| compound | space group | case | theory | remark | result | experimental value |
|---|---|---|---|---|---|---|
| Co3 Fe2 Ni3 | #69 | - | EAM (force field) | - | shear modulus (Hill average) 60.23 GPa; Young's modulus (Hill average) 160.6 GPa | - |
| In1 P1 S4 | #82 | -3% uniaxial strain along [001] | GGA-PBEsol | - | volume 24 Å³/atom | unstrained In1 P1 S4 (I-4): volume = 23.87 Å³/atom (diffraction) |
| Si2 Sr1 Ti1 | #26 | at 2 GPa | GGA-PBEsol | - | lattice constant a 3.648 Å; lattice constant b 6.510 Å; lattice constant c 7.089 Å; density 3.781 g/cm³; mean distance to the nearest neighbour 2.599 Å; shortest distance from Si to its first shell of neighbours 2.400 Å | - |
| Ni1 Ru1 Si2 | #4 | +0.8% biaxial strain in the (100) plane | LDA | - | volume 12 Å³/atom | - |
| Co2 Ir1 Ta1 | #123 | - | r²SCAN | doubtful: it includes the strain energy of another functional's geometry | energy of formation -0.3 eV/atom | - |
| Ge1 S3 Se1 Sn1 | #156 | -1.5% biaxial strain in the (0001) plane | r²SCAN+D3(BJ) | doubtful: the gap is so narrow that the bands may be crossed or inverted | computed smallest direct gap 0.867 eV | - |
| La1 Na1 O4 Ti1 | #107 | - | GGA-PBEsol | doubtful | mean electron mass 0.69 m_e | - |
| boron nitride (BN) | #187 | -1.6% biaxial strain in the (0001) plane | LDA | - | lowest optical phonon at the zone centre (negative if imaginary) 43.02 cm⁻¹ | - |